According to RPBE, hexagonal ordered In0.5Ga0.5S in P-6m2, no. 187 has a directionally averaged hole effective mass (harmonic mean) of 0.395 mₑ.
According to PET-OMat-S (machine-learned potential), B20 CoSi in P213, no. 198 (remark: without LO-TO splitting) has a maximum zone-center phonon frequency (no LO-TO splitting) of 427 cm^-1. In the lab, CoSi (P213) shows a highest zone-centre phonon of 420 cm⁻¹ (single crystal, infrared reflectivity).
At the DFT (PBEsol) level, a freestanding sheet of HfVS4 shows an E_vac − EF of 5.80 eV.
At the optB88-vdW level, ZrRuN2 in R-3m (+3% uniaxial strain along [11-20]) shows a cell volume per atom of 10.9 Å3/atom.